Computed values

Within GGA-PBEsol, Ti3V2Hf3 in Immm (at 8 GPa) is found to have an atomic volume of 16.3 Å³ per atom.

monoclinic Co<sub>3</sub>FeSi<sub>2</sub> in C2/m, no. 12 (C2/m-type order, 47% pairs of dissimilar atoms) was studied in r²SCAN (remark: doubtful), where its DOS within ~0.4 eV of E<sub>F</sub> equals 0.344 states/eV per atom, its degree of spin polarisation around E<sub>F</sub> equals -26.42 % and its maximum atom-resolved spin moment equals 3.153 Bohr magnetons.

Within HSE, Nb7Cr in I4/mmm is found to have an E<sub>f</sub> of 0.19 eV/atom.

Within HSE06+D3, triclinic C<sub>16</sub>H<sub>11</sub>N<sub>3</sub> in P-1, no. 2 is found to have a longest H–X distance (X = first-shell neighbor) of 1.084 Å.

hexagonal silicon disulfide in P6<sub>3</sub>/mmc, no. 194 was studied in rev-vdW-DF2, where its E<sub>f</sub> equals -0.24 eV/atom. As measured, SiS2 (Ibam) has a formation enthalpy of -250 kJ/mol (298 K, thermochemical tables).

Within WC, stannite Cu2MnSnS4 in I-42m is found to have a DOS within ~0.2 eV of E<sub>F</sub> of 0.164 states/eV per atom, a degree of spin polarisation around E<sub>F</sub> of 26.85 % and a maximum atom-resolved spin moment of 3.871 Bohr magnetons. In the lab, it shows an ordered moment of 4.28 μB (single crystal, for Mn, 2 K, single-crystal neutron diffraction).

Within GGA-PBEsol, hexagonal Ni<sub>6</sub>ZnZr in P-6m2, no. 187 (cell parameters taken from TiNi<sub>6</sub>Zn) is found to have a DOS within ~0.2 eV of E<sub>F</sub> of 1.089 states/eV per atom.

Within SevenNet-0 (machine-learned potential), Mg4GaPb5 in P4/mmm (remark: without LO-TO splitting) is found to have a top zone-centre optical mode of 148 1/cm.

trigonal Hf<sub>2</sub>S<sub>6</sub>Se<sub>4</sub>Sn<sub>3</sub> in P3m1, no. 156 (at 1 gigapascals) was studied in HSE06+D3, where its theoretical band gap equals 1.36 eV.

hexagonal Ge<sub>3</sub>Zr<sub>5</sub> in P6<sub>3</sub>/mcm, no. 193 (at 12 gigapascals) was studied in r²SCAN, where its unit-cell parameter a equals 7.885 Å, its unit-cell edge length c equals 5.445 Å, its volumetric mass density equals 7.634 g cm⁻³, its mean nearest-neighbor separation equals 2.704 Å, its min. Zr–1NN distance equals 2.697 Å and its longest Zr–X distance (X = first-shell neighbor) equals 3.427 Å. Measurements on Ge3Zr5 (Mn5Si3 type, P63/mcm) at ambient pressure find a = 7.99 Å (at 31.2% Ge) and a density of 7.29 g/cm³ (x-ray density).

Within DFT-LDA, trigonal MgPd<sub>2</sub>Si<sub>2</sub>Sr in P-3m1, no. 164 is found to have a DOS within ~0.2 eV of E<sub>F</sub> of 0.419 states/eV per atom.

rhombohedral CsCuF<sub>6</sub> in R-3, no. 148 was studied in r2SCAN+rVV10+SOC (remark: doubtful), where its electron effective mass equals 3.30 m_0.

Within vdW-DF-cx, tetragonal Ir<sub>2</sub>MnZn in P4/mmm, no. 123 (remark: not the ground state) is found to have an atomic volume of 13.1 Å³ per atom.

cubic CoHfMnRh in F-43m, no. 216 was studied in GGA-PBEsol, where its atomic volume equals 14.2 Å³ per atom.

hexagonal Hf<sub>2</sub>N<sub>6</sub>W<sub>3</sub>Zr in P-62m, no. 189 was studied in r²SCAN, where its DOS within ~0.4 eV of E<sub>F</sub> equals 0.164 states/eV per atom.

monoclinic AlAu<sub>2</sub>Ca<sub>2</sub>Ga<sub>3</sub> in Cm, no. 8 (at 8 gigapascals) was studied in GGA-PBEsol, where its DOS within ~0.2 eV of E<sub>F</sub> equals 0.296 states/eV per atom.

Within TASK, C18H15NO2 in P21 is found to have an electron effective mass of 3.65 m_0.

FeRu7 in Fm-3m was studied in rSCAN, where its total magnetic moment per atom equals 0.27 μB per atom.

rhombohedral Cl<sub>2</sub>FLa in R3m, no. 160 was studied in rev-vdW-DF2, where its orientationally averaged effective hole mass (harmonic average) equals 1.117 m_0.

cubic Co<sub>7</sub>Ir in Fm-3m, no. 225 was studied in PBEsol+DMFT, where its max. long-lived d moment (PM state) equals 0.991 Bohr magnetons, its maximum equal-time d-shell moment equals 1.688 Bohr magnetons and its quasiparticle mass renormalization equals 2.215.

tetragonal Ag<sub>2</sub>Au<sub>4</sub>Y in I4/mmm, no. 139 (biaxially strained by -2% in the (001) plane) was studied in PET-MAD-S 1.6 (machine-learned potential), where its elastic strain energy equals 9.040 meV atom⁻¹ and its average in-plane stress (σ<sub>xx</sub> + σ<sub>yy</sub>)/2 (tensile > 0) equals -3.836 GPa.

tetragonal Ag<sub>2</sub>CoSiTe<sub>4</sub> in I-42m, no. 121 was studied in mBEEF, where its total magnetic moment per atom equals 0.37 μB per atom.

Within r²SCAN, Ta6W5Nb in Immm is found to have an E<sub>f</sub> of -0.08 eV/atom.

tetragonal manganese dicyanamide in P4<sub>2</sub>/mnm, no. 136 was studied in r²SCAN (remark: not the ground state), where its atomic volume equals 16.4 Å³ per atom. Experimentally, MnC4N6 (Pnnm) has a volume of 15.27 Å³/atom (123 K, diffraction).

monoclinic RuV<sub>10</sub> in C2/m, no. 12 (biaxially strained by -2% in the (001) plane) was studied in GGA-PBEsol, where its theoretical band gap equals 0.00 eV.

Within r²SCAN, tetragonal Os<sub>4</sub>Rh<sub>5</sub> in I4/mmm, no. 139 is found to have a volumetric mass density of 16.97 g cm⁻³, a mean nearest-neighbor separation of 2.636 Å, a unit-cell parameter a of 8.094 Å, a unit-cell edge length c of 3.811 Å and a ⟨d<sub>NN</sub>⟩ (Rh site, 12-fold coordination) of 2.710 Å.

orthorhombic LaOTe in Cmce, no. 64 was studied in r²SCAN, where its DOS within ~0.4 eV of E<sub>F</sub> equals 0.170 states/eV per atom.

Within PBEsol+DMFT, orthorhombic CuO<sub>6</sub>PbPt<sub>2</sub> in Cmmm, no. 65 is found to have a max. long-lived d moment (PM state) of 0.840 Bohr magnetons and a maximum equal-time d-shell moment of 0.956 Bohr magnetons.

Within SevenNet-0 (machine-learned potential), tetragonal HgLiRbSe<sub>2</sub> in I-4m2, no. 119 (remark: without LO-TO splitting) is found to have a top zone-centre optical mode of 245 1/cm.

Within HSE06+D3, monoclinic CCl<sub>3</sub>F<sub>3</sub>Si in C2/m, no. 12 (at 1 gigapascals) is found to have a theoretical band gap of 7.84 eV.

Within DFT-LDA, tetragonal AlCaPt<sub>2</sub>Sn in P4/nmm, no. 129 (+2% axial strain in the [110] direction) is found to have a DOS within ~0.2 eV of E<sub>F</sub> of 0.553 states/eV per atom.

triclinic CsO<sub>5</sub>RbSb<sub>2</sub> in P1, no. 1 was studied in MS-PBEl, where its theoretical band gap equals 3.55 eV.